Computed values

ZnSc2Se4 (space group I-42m) | PBE | calculated bandgap energy 2.1 eV [measured: ZnSc2Se4 (Fd-3m): band gap = 1.33 eV (powder, band-to-band photoluminescence peak)]
NiSnSb2 (space group R3m) | LAK | calculated bandgap energy 0.0 eV